Simulation summary

| Formula | Symmetry | Case | Functional | Result | experimental value |
|---|---|---|---|---|---|
| ordered Mg0.5Zn0.5O | Pmma | B incorporated on the Zn sublattice (site 1 of 2), 1 in every 8 substituted | DFT (r2SCAN) | substitution energy E_sub 3.0 eV | - |
| NpCl3 | P6_3/m | (0001) surface, film 10.5 angstroms in thickness | DFT (PBEsol) | total magnetic moment per atom 1.0 μB/atom | - |
| Y3Sc4AlN8 | P2 | neutral N vacancy (next to 1 Al, 4 Sc and 1 Y), supercell size: 32 atoms | TASK | computed width of the largest electronic gap close to EF 0.445 eV; computed HOMO-LUMO energy gap ΔEHL 0.000 eV | - |
| Ti6Ga2As | P-62m | Li substituting for Ga, 16.7% Li | WC | electronic density of states near the Fermi level (within about 0.4 eV) 1.024 states/eV per atom | - |
| Zr3Si2Ge | C2/c | - | DFT (PBEsol) | formation energy -1.0 eV atom⁻¹ | - |
| tetrataenite (FeNi) | - | - | EAM (force field) | Hill-averaged shear modulus GH 155.8 GPa; aggregate Young's modulus Y (VRH) 406.1 GPa; VRH Poisson's ratio 0.303; longitudinal sound velocity vl (polycrystalline) 7.741 km s⁻¹; isotropic aggregate VS 4.111 km s⁻¹; Debye temperature ΘD from the average sound velocity 628.3 K | FeNi (alloy, Fm-3m): Debye temperature 419 K (from elastic constants, from low-temperature single-crystal elastic constants) |
| Nb4AlC2As | P-6m2 | - | DFT (r2SCAN) | V/N 15 Å³/atom | - |
| Fe3Co2Pt3Ni4 | Pm | Pd substituting for Ni (next to 4 Fe, 5 Ni and 3 Pt), 1 in 8 | MACE-MPA-0 (machine-learned potential) | substitution energy E_sub 0.1 eV | - |